Simulation summary

[r2SCAN meta-GGA] SnAg5 (Amm2): density of states within about 0.2 eV of the Fermi level = 0.267 states/eV per atom
[rVV10] C28H24N2O4S4 (P-1) (remark: doubtful: the cell isn't fully relaxed): volume = 10.0 Å³/atom; vs experiment: volume 10.78 Å³/atom (296 K, diffraction)
[SevenNet-l3i5+D3(BJ) (machine-learned potential)] Sn2H7N3O2 (P-1) (remark: without LO-TO splitting): highest zone-center phonon frequency = 3369 cm-1
[PET-OMat-S (machine-learned potential)] SnZrS4 (P-4m2): formation energy = -0.94 eV/atom
[HSE06 hybrid DFT] In2Au6Ge (C2/m): volume = 19.2 Å³/atom
[DFT-LDA] Ir3Fe2 (C2/m), parallel spins: density of states within about 0.4 eV of the Fermi level = 1.283 states/eV per atom, spin polarisation near the Fermi level = 4.05 %, largest spin moment on one atom = 1.860 μB
[DFT (PBEsol)] Pd2AlPb3 (Fmm2), on the lattice of Pd2InPb3: mean distance to the nearest neighbour = 2.871 Å, mean distance from the Al site to its 15 nearest neighbours = 3.354 Å
[r2SCAN meta-GGA] Hf3GeN (Cmcm), +1.6% biaxial strain in the (100) plane: longest distance from N to its first shell of neighbours = 2.279 Å, strain normal to the (100) plane = -1.563 %
[rVV10] C2CuN2Se2 (C2/m), at 2 GPa (remark: doubtful): net magnetic moment = 0.00 μB/atom
[r2SCAN meta-GGA] Sn4Ge2S3Te3 (Pm): calculated band gap = 0.00 eV
[r2SCAN meta-GGA] Ga2InP2Sb (Imm2), under biaxial strain of +1.5% in the (010) plane, other dimensions fixed: mean distance to the nearest neighbour = 2.463 Å, shortest distance from Sb to its first shell of neighbours = 2.656 Å, longest distance from Sb to its first shell of neighbours = 2.777 Å
[r2SCAN meta-GGA] TiSiC2 (Pmc21): calculated smallest direct gap = 0.879 eV
[HSEsol+SOC] ZnSnPbTe3 (I4mm): volume = 29.4 Å³/atom
[BEEF-vdW] ZrSc2Cd (P4/mmm): density of states within about 0.2 eV of the Fermi level = 1.108 states/eV per atom, mean Fermi velocity = 2.293 10⁵ m/s
[r2SCAN meta-GGA] Nb11Ru (Immm): calculated band gap = 0.00 eV
[DFT (PBEsol)] ordered Sr0.5Ca0.5O (R-3m): hole mass (harmonic mean over directions) = 0.809 m_e